Simulation summary

r2SCAN predicts that Bi4V2O11 (Cm) has a 11 component of the elastic stiffness tensor in Voigt notation of 95.1 GPa, a 12 component of the elastic stiffness tensor in Voigt notation of 43.7 GPa, a 13 component of the elastic stiffness tensor in Voigt notation of 27.2 GPa, a 22 component of the elastic stiffness tensor in Voigt notation of 83.6 GPa, a 23 component of the elastic stiffness tensor in Voigt notation of 37.1 GPa and a 33 component of the elastic stiffness tensor in Voigt notation of 93.3 GPa. r2SCAN gives Pr3Si2S8Br (C2/c) a volume per atom of 24.0 Å³/atom. As measured, it has a volume of 23.20 Å³/atom (diffraction). r2SCAN+rVV10 predicts that Na2YNpTe4 (P2/m) has an effective mass mn* for electrons 4° away from the a axis of 0.42 m0, an effective electron mass in the b direction of 0.53 m0 and a conduction-band effective mass at 4° from the normal to the (001) plane of 0.70 m0. HSE06 predicts that Li2CuIBr2 (Cmc21) has a theoretical Eg^dir of 4.10 eV, a theoretical band-gap energy (incl. SOC) of 3.99 eV and a theoretical minimum direct band gap with spin-orbit coupling of 3.99 eV. r2SCAN + SOC gives Ca3SF3 (R-3) a valence-band spin splitting Δv of 0.00 meV, a valence-band linear Rashba/Dresselhaus spin-splitting coefficient of 0.00 eV Å, a conduction-band spin splitting of 0.00 meV and a spin-splitting strength α in the conduction band of 0.00 eV Å. r2SCAN predicts that TaFeB (P-62m) has a worst-axis resistivity scaling figure of merit ρ0 × λ of 37.7 ×10⁻¹⁶ Ω m² and a degree of spin polarization of the current of -5 %. HSE06 predicts that CaAtF (P4/nmm) has a theoretical Eg^dir of 4.14 eV, a theoretical band-gap energy (incl. SOC) of 3.19 eV and a theoretical minimum direct band gap with spin-orbit coupling of 3.19 eV. r2SCAN predicts that PuIr4B4 (P42/n) has a 6d-projected electron count per Pu site in the occupied bands of 2.2, an occupied Pu 6d band center relative to the Fermi level of -4.21 eV, a 5f-projected electron count per Pu site in the occupied bands of 5.4, an occupied Pu 5f band center relative to the Fermi level of -1.04 eV, a 5d-projected electron count per Ir site in the occupied bands of 7.8 and an occupied Ir 5d band center relative to the Fermi level of -4.13 eV.